Computed values

We ran MACE-MPA-0 (machine-learned potential) on Au3NaO2 in P-3m1 (remark: without LO-TO splitting) and found that its highest zone-center phonon frequency is 497 cm-1.
We ran GGA-PBEsol on SnTa in P63/mmc (remark: without LO-TO splitting) and found that its highest zone-center phonon frequency is 236 cm-1.
Experiment gives unstrained Tl3SbS3 (R3m) a highest zone-centre phonon of 326 cm⁻¹ (powder, 77 K, infrared absorption). When Tl3SbS3 in R3m (uniaxial [11-20] strain of +2.25%) is calculated with GGA-PBEsol (remark: without LO-TO splitting), the highest zone-center phonon frequency is 304 cm-1.
When InScO3 in R3c (-1% isotropic strain within the (10-10) plane) is calculated with MACE-MPA-0 (machine-learned potential) (remark: without LO-TO splitting), the highest zone-center phonon frequency is 615 cm-1.
When BaLiP in P-62m is calculated with GGA-PBEsol (remark: without LO-TO splitting), the highest zone-center phonon frequency is 289 cm-1.
When Mg2Sb in Fm-3m is calculated with GGA-PBEsol (remark: without LO-TO splitting), the highest zone-center phonon frequency is 187 cm-1.
When a two-dimensional crystal of GeBi2S2Te2 is calculated with GGA-PBEsol (remark: without LO-TO splitting), the highest zone-center phonon frequency is 239 cm-1.
When MoWV2Nb2 in C2/m is calculated with SevenNet-0 (machine-learned potential) (remark: without LO-TO splitting), the highest zone-center phonon frequency is 221 cm-1.
When GaBiO2Te in I4mm is calculated with MACE-MPA-0 (machine-learned potential) (remark: without LO-TO splitting), the highest zone-center phonon frequency is 528 cm-1.
When hcp hafnium is calculated with r²SCAN (remark: without LO-TO splitting), the highest zone-center phonon frequency is 94 cm-1.
When MoW2O9 in Cmmm is calculated with PET-MAD-S 1.6 (machine-learned potential) (remark: without LO-TO splitting), the highest zone-center phonon frequency is 928 cm-1.
When ordered SnS0.5Te0.5 in P4/mmm (under an applied pressure of 0.5 GPa) is calculated with GGA-PBE (remark: without LO-TO splitting), the highest zone-center phonon frequency is 100 cm-1.
As measured, Al2O3 (corundum, R-3c) has a highest zone-centre phonon of 751 cm⁻¹ (ceramic, Raman backscattering). We ran PBE+D3(BJ) on aluminum oxide in R-3 (remark: without LO-TO splitting) and found that its highest zone-center phonon frequency is 730 cm-1.
We ran PET-OMAD-S (machine-learned potential) on ordered Sn0.5Ge0.5 in C2/m (+0.75% isotropic strain within the (001) plane) (remark: without LO-TO splitting) and found that its highest zone-center phonon frequency is 157 cm-1.
Experimentally, BaTiO3 (P4mm) has a highest zone-centre phonon of 519 cm⁻¹ (polycrystal, Raman). We ran GGA-PBE on tetragonal BaTiO3 in P4mm (remark: without LO-TO splitting) and found that its highest zone-center phonon frequency is 574 cm-1.
When CdNaHBr2 in Pmmm is calculated with MACE-MPA-0 (machine-learned potential) (remark: without LO-TO splitting), the highest zone-center phonon frequency is 1649 cm-1.